Computed values

compound  symmetry  system  method  remark  result  experiment
disilicon dinitride oxide  -  (110) film, about 9 Å thick, with Sb for the outermost N  LDA  -  E$_{vac}$ − E$_{VBM}$ 5.06 eV  -
Cu  Fm-3m  Au substituting for Cu, 1 in 27  GGA-PBE  -  a-axis lattice constant 3.658 Å; average distance from the impurity site to the 12 nearest atoms 2.633 Å; per-atom volume change ΔV/V$_0$ 2.067 %  -
ScIn3N4  Pm-3m  -  r²SCAN  -  G$_{VRH}$ 114.6 GPa; Hill-averaged Young's modulus 286.7 GPa; mixing enthalpy with respect to Fm-3m InN and Fm-3m ScN 46.27 meV per atom; Hill-averaged Poisson ratio 0.251; longitudinal wave speed c$_L$ in a polycrystal 6.802 km/s; polycrystalline transverse sound velocity 3.921 km/s  -
monoclinic ordered CuGaS$_{1.5}$Se$_{0.5}$  C2  -  PET-OMat-S (machine-learned potential)  -  G$_{VRH}$ 33.49 GPa; Hill-averaged Young's modulus 86.78 GPa  -
ScInGa2O6  R3  Zn substituting for Ga (site 2 of 2), 25% Zn  mBJ  -  calculated largest spacing between adjacent energy levels near the Fermi level 4.340 eV; calculated HOMO-LUMO gap 0.000 eV  -
rhombohedral BiSbSe$_3$  R3m  sheet, 1 layer  PET-OMat-S+D3(BJ) (machine-learned potential)  -  formation energy per atom -0.27 eV/atom  -
hexagonal VLaGe$_3$  P6$_3$/mmc  substitutional Ba on the La site (Ba$_{\mathrm{La}}$), 1 in 6  r²SCAN  -  substitution energy E$_{sub}$ 1.20 eV  -
InGaTe2  Pm  -  PBE+D4  doubtful  electronic density of states near the Fermi level (within about 0.4 eV) 0.432 states/eV per atom  -
(001)-oriented beta-gallium(III) oxide surface  -  5.7 Å film  GGA-PBE  -  specific surface energy 0.66 J m-2  -
MgZnCdO3  Cm  -  GGA-PBEsol  -  B$_0$ 121 GPa  -
rhombohedral CdPbTe$_2$  R-3m  substitutional Br on the Te site (BrTe), 1 in 14  GGA-PBE  -  calculated HOMO-LUMO gap 0.000 eV  -
(110)-oriented aluminum arsenide surface  -  16.2 Å film  HSE06@PBE  -  E$_{vac}$ − E$_{VBM}$ 5.73 eV  AlAs (F-43m): ionisation energy = 6 eV
(101)-oriented tetragonal hafnia surface  P4$_2$/nmc  11.9 Å film  GGA-PBE  -  specific surface energy 1.13 J m-2  -
tetragonal ordered Ta$_{0.5}$Nb$_{0.5}$Ru  P4/mmm  under -0.8% of biaxial strain in the (001) plane  GGA-PBEsol  -  a-axis lattice constant 3.007 Å; c lattice constant 6.838 Å  -
trigonal lutetium fluoride  P-3c1  neutral F vacancy (VF) (next to 6 F and 3 Lu), 24-atom cell, F-rich  revPBE+D3(BJ)  doubtful: it includes the strain energy of another functional's geometry  E$_{form}$ 6.27 eV  -
TaMoS2Se2  P3m1  Sb substituting for Se (next to 3 Mo), 1 in 8  rev-vdW-DF2  -  substitution energy E$_{sub}$ 1.96 eV  -
YCN  C2/m  (010) surface, 5.6 Å film  GGA-PBEsol  -  specific surface energy 1.33 J m-2  -
ScBS3  I-4m2  -  MACE-MPA-0 (machine-learned potential)  -  C$_{44}$ 27.84 GPa  -
fluorite cadmium fluoride  Fm-3m  -  HSE06@PBE  -  calculated lowest direct band-gap energy E$_{dir}$ 5.501 eV  smallest direct gap = 8.7 eV
calcite-type indium borate  R-3c  -  HSE06@PBE  -  calculated largest spacing between adjacent energy levels near the Fermi level 4.624 eV; calculated HOMO-LUMO gap 4.624 eV  band gap = 5.4 eV (powder)
(010)-oriented orthorhombic GaIn$_2$N$_2$As surface  Imm2  3.7 Å film  r²SCAN  -  work function 3.63 eV  -
monoclinic KO3Cl  P21/m  neutral K vacancy, 40-atom cell, from the pure elements  r²SCAN  doubtful: it includes the strain energy of another functional's geometry  E$_{form}$ 5.97 eV  -
monoclinic Pb$_2$Si$_4$C$_5$Ge  Cm  -  PBE+D3(BJ)  doubtful: it includes the strain energy of another functional's geometry  formation energy per atom 0.50 eV/atom  -
SnPb2Mg3Se6  C2/m  -  PET-OMat-S (machine-learned potential)  -  formation energy per atom -0.84 eV/atom  -